DFT results

β-GaAlO$_{3}$ was studied in HSE06@PBE, where its computed smallest valence-to-conduction band gap at the same k-point equals 5.360 eV. In the lab, GaAlO3 (alloy, R-3c) shows a band gap of 6.45 eV (film, XPS energy-loss onset). the β-Si$_{3}$N$_{4}$(0001) surface (#176) (5.8 Å film) was studied in HSE06@PBE, where its electron affinity (EA) equals 3.35 eV. When Si3N4 (amorphous) is measured, the electron affinity is 2.1 eV. Within DFT (r2SCAN), the CoAgSn$_{2}$(010) surface (#31) (20.7 Å film) (remark: doubtful: it includes the strain energy of another functional's geometry) is found to have a surface energy σ of 0.65 J m-2. Within MACE-MPA-0 (machine-learned potential), Ag2ZnSiSe4 (I-4) is found to have a volume of 24.9 A^3/atom. the NiSnSb$_{2}$(11$\bar{2}$0) surface (#160) (8.4 Å film) was studied in DFT-PBE, where its computed band gap equals 0.00 eV. Within PET-MAD-S 1.6 (machine-learned potential), the ordered W$_{0.5}$Mo$_{0.5}$B$_{2}$(11$\bar{2}$0) surface (#160) (6.0 Å film) is found to have a surface energy σ of 2.95 J m-2. BaSrAlNbO$_{6}$ (#139) was studied in DFT-PBE (remark: doubtful: it includes the strain energy of another functional's geometry), where its energy relative to the composition-weighted average of Sr$_{2}$AlNbO$_{6}$ and Ba$_{2}$AlNbO$_{6}$ in their P4/mmm forms equals 5.931 meV/atom. A Pb-for-Cu substitution in NaCuSe (#129) (1 in 8) was studied in DFT-PBEsol, where its average distance from the dopant site to its 4 nearest neighbors equals 2.850 Å and its relative change in mean atomic volume equals 11.23 %. The (110) surface of zinc-blende FeN (F-43m) (5.9 Å film) was studied in DFT-PBEsol (remark: doubtful), where its electron affinity (EA) equals 5.14 eV. Within WC, a Hf-for-Zr substitution (next to 4 S and 4 Se) in a sheet of ZrSeS$_{2}$ (1 in 8) (remark: doubtful) is found to have an electron affinity (EA) of 4.86 eV. BN (P-6m2) was studied in r2SCAN+rVV10, where its elastic stiffness coefficient c$_{44}$ equals 7.21 GPa and its polycrystalline Poisson's ratio ν (Hill average) equals 0.219. Experiment gives BN (cubic, F-43m) a Poisson's ratio of 0.12. the Fe$_{3}$Sn(0001) surface (#194) (6.4 Å film) was studied in DFT-PBEsol (remark: doubtful), where its near-Fermi-level density of states (DOS, window half-width ≈ 0.2 eV) equals 0.628 states/eV per atom and its degree of spin polarisation around E$_{F}$ equals -18.32 %. A neutral Sn vacancy (site 2 of 2) in Ag$_{3}$Cu$_{3}$Sn$_{2}$ (#25) (under -0.75% of biaxial strain in the (100) plane (on the ordered crystal's own axes), 32-atom cell) was studied in DFT-PBE, where its near-Fermi-level density of states (DOS, window half-width ≈ 0.4 eV) equals 0.274 states/eV per atom. gamma-TiCu was studied in DFT-PBE, where its volume equals 14.4 A^3/atom. In the lab, it shows a volume of 14.22 Å³/atom (diffraction). Within DFT (LDA), a sheet of WSeTe (P63mc) (2 layers) (remark: doubtful) is found to have an ionization potential of 4.16 eV. Mn$_{4}$S$_{5}$O$_{3}$ (#6) was studied in DFT-PBE (remark: not the ground state; doubtful: it includes the strain energy of another functional's geometry), where its energy relative to the composition-weighted average of MnO$_{2}$ and MnS$_{2}$ in their Pnma forms equals 77.84 meV/atom. Within DFT-PBEsol, GaSc$_{3}$O$_{6}$ (#146) is found to have a Γ-point frequency of the computational cell's topmost phonon branch of 641.9 cm-1. Within DFT (r2SCAN), Nb substituting for Ta in Cs2TaCl6 (Fm-3m) (1 in 4) (remark: doubtful: the average over energy may be far from the value at the Fermi level itself, and can even change the other way) is found to have a near-Fermi-level density of states (DOS, window half-width ≈ 0.4 eV) of 0.556 states/eV per atom. The (110) surface of L10 NiFe (P4/mmm) (5.3 Å film) was studied in RPBE, where its near-Fermi-level density of states (DOS, window half-width ≈ 0.2 eV) equals 0.995 states/eV per atom, its degree of spin polarisation around E$_{F}$ equals -62.79 % and its maximum local spin moment equals 3.054 Bohr magnetons. Within HSE06@PBE, a sheet of MoSSe (under +1% of biaxial strain in its plane) is found to have a computed largest energy gap near the Fermi level of 2.156 eV and a computed E$_{gap}$ (HOMO-LUMO) of 2.156 eV. Within BLYP, CuAlHfTiO$_{6}$ (#146) (remark: doubtful) is found to have a harmonic mean of the directional hole effective masses of 5.234 mₑ. Within DFT-PBEsol, the ZrTaC$_{2}$(110) surface (#123) (9.2 Å film) is found to have a near-Fermi-level density of states (DOS, window half-width ≈ 0.2 eV) of 0.231 states/eV per atom. Within DFT-PBE, ZrTa$_{3}$C$_{4}$ (#221) is found to have a volume of 11.6 A^3/atom. Within PET-MAD-S 1.6 (machine-learned potential), a neutral Ga vacancy (next to 1 As and 3 Bi) in Ga$_{2}$AsBi (#160) (28-atom cell, from the pure elements) is found to have an E$_{form}$ of 1.02 eV. A 2D slab of BP (#194) (2 layers) was studied in rev-vdW-DF2, where its computed smallest valence-to-conduction band gap at the same k-point equals 0.452 eV. Experiment gives BP (F-43m) a smallest direct gap of 4.25 eV (film, photo- and electroreflectance). Within DFT (LDA), a neutral P antisite on the Fe site in filled skutterudite LaFe$_{4}$P$_{12}$ (34-atom cell, from the pure elements) (remark: doubtful: it includes the strain energy of another functional's geometry) is found to have an E$_{form}$ of 2.26 eV. The (11-20) surface of Hf4Al2CN (P-3m1) (4.8 Å film) was studied in DFT-PBEsol, where its near-Fermi-level density of states (DOS, window half-width ≈ 0.2 eV) equals 0.711 states/eV per atom. A 2D slab of Sb$_{2}$Te$_{3}$ (#62) (2 layers) was studied in PBE+D3(BJ), where its electron affinity (EA) equals 4.06 eV. ScSbSe$_{2}$Te (#160) was studied in DFT (LDA), where its E$_{form}$ equals -0.85 eV per atom. Rb$_{2}$Sn$_{2}$Cl$_{5}$Br (#65) was studied in DFT-PBE (remark: doubtful: it includes the strain energy of another functional's geometry), where its E$_{form}$ equals -1.41 eV per atom. ordered In$_{0.5}$Ga$_{0.5}$N (#115) was studied in DFT-PBEsol, where its volume equals 13.3 A^3/atom. Within PET-OMat-S+D3(BJ) (machine-learned potential), ordered GaTe$_{0.5}$Se$_{0.5}$ (#164) is found to have an E$_{form}$ of -0.41 eV per atom.